Calculated properties

* Al<sub>5</sub>InP<sub>2</sub>As<sub>4</sub> [#156]: PET-OMAD-S (machine-learned potential) volume 22.8 Å³ per atom
* bismuth thallium fluoride (BiTlF<sub>6</sub>) [#225], -2.4% uniaxial strain along [001]: HSE06 density 5.183 g/cm³, mean distance to the nearest neighbour 2.153 Å, shortest distance from F to its first shell of neighbours 2.109 Å, longest distance from F to its first shell of neighbours 2.253 Å, mean transverse strain 0.257 %
* magnesium cadmium mercury sulfide (MgCdHg<sub>4</sub>S<sub>6</sub>) [#8], +1.6% uniaxial strain along [100], other dimensions held: HSE06 computed band gap 1.33 eV
* CoV intermetallic [#221], +1% uniaxial strain along [110], other dimensions held: LAK net magnetic moment 0.99 μB per atom
* tin mercury zinc sulfide (SnHgZn<sub>2</sub>S<sub>4</sub>) [#121]: MACE-MPA-0 (machine-learned potential) (remark: without LO-TO splitting) highest zone-center phonon frequency 258 cm⁻¹
* manganese aluminum germanide (Mn<sub>3</sub>Al<sub>2</sub>Ge) [#65]: HSE06 net magnetic moment 1.60 μB per atom
* barium lead hafnium oxide (Ba<sub>2</sub>Pb<sub>4</sub>HfO<sub>8</sub>) [#139], at 6 GPa: HSE06 lattice constant a 7.213 Å, lattice constant c 10.24 Å, density 8.786 g/cm³, mean distance to the nearest neighbour 2.341 Å, shortest distance from O to its first shell of neighbours 2.087 Å, longest distance from O to its first shell of neighbours 2.561 Å
* VMn<sub>2</sub>Sn intermetallic [#123]: SevenNet-0 (machine-learned potential) volume 14.3 Å³ per atom
* CoNi<sub>12</sub>Cu<sub>3</sub> intermetallic [#123]: EAM (force field) elastic constant C44 118.5 GPa, Poisson's ratio (Hill average) 0.294, longitudinal speed of sound in a polycrystal 5.595 km/s, transverse speed of sound in a polycrystal 3.020 km/s, elastic Debye temperature 450.1 K
* Mn2Fe3Al4 [P-3m1], at 8 GPa: LDA density of states within about 0.2 eV of the Fermi level 0.942 states/eV per atom, spin polarisation near the Fermi level -18.02 %, largest spin moment on one atom 1.321 μB
* TiMo2 [Fd-3m]: r²SCAN volume 16.8 Å³ per atom
* Rb<sub>2</sub>GeBr<sub>2</sub>I<sub>2</sub> [#139]: vdW-DF3-opt2 (remark: doubtful: it includes the strain energy of another functional's geometry) formation energy -1.42 eV per atom
* LiCdBr3 [C2/m]: r²SCAN+D3(BJ) mean distance from the Br site to its first shell of neighbours 2.651 Å
* C<sub>18</sub>H<sub>10</sub>Cl<sub>2</sub>O<sub>2</sub>S<sub>2</sub> [#2], at 2 GPa: rVV10 volume 10.0 Å³ per atom [expt.: C18H10Cl2O2S2 (P-1) at ambient pressure: volume = 11.20 Å³/atom (130 K, diffraction)]
* cobalt metastannate (CoSnO<sub>3</sub>) [#148], -3% uniaxial strain along [0001], other dimensions held: LDA density of states within about 0.2 eV of the Fermi level 0.886 states/eV per atom, spin polarisation near the Fermi level -99.79 %, largest spin moment on one atom 2.536 μB
* Yb<sub>2</sub>O<sub>2</sub>Te [#164], at 3 GPa: HSE06 lattice constant a 3.771 Å, lattice constant c 7.010 Å, density 9.728 g/cm³, mean distance to the nearest neighbour 2.368 Å, mean distance from the Te site to its 6 nearest neighbours 3.058 Å
* Ag<sub>4</sub>IrPtNi<sub>2</sub>Al<sub>8</sub> [#42]: r²SCAN volume 15.0 Å³ per atom
* gallium(III) sulfide (Ga<sub>2</sub>S<sub>3</sub>) [#8]: MN12-L mean electron effective mass 0.33 electron masses
* CsKTi<sub>2</sub>O<sub>12</sub>I<sub>2</sub> [#5], +0.8% biaxial strain in the (001) plane: evGW@r²SCAN computed smallest direct gap 5.644 eV
* AgCu<sub>2</sub>PS<sub>4</sub> [#121]: PBEsol shear modulus (Hill average) 26.43 GPa, Young's modulus (Hill average) 71.85 GPa, elastic constant C11 112.4 GPa, elastic constant C12 78.38 GPa, elastic constant C13 71.96 GPa
* indium monoselenide (InSe) [#92]: PBEsol median energy of the optical transitions 3.400 eV
* CuAgRb2Te2 [P-6m2], at the lattice parameters of K2AgCuTe2: SevenNet-0 (machine-learned potential) elastic constant C44 11.21 GPa, Poisson's ratio (Hill average) 0.304, longitudinal speed of sound in a polycrystal 3.138 km/s, transverse speed of sound in a polycrystal 1.665 km/s, elastic Debye temperature 175.1 K
* AlSbSe [#11]: rev-vdW-DF2 bulk modulus 19 GPa
* perfluoropentacene (C<sub>22</sub>F<sub>14</sub>) [#14], -3% biaxial strain in the (010) plane: r²SCAN+rVV10 mean electron effective mass 1.95 electron masses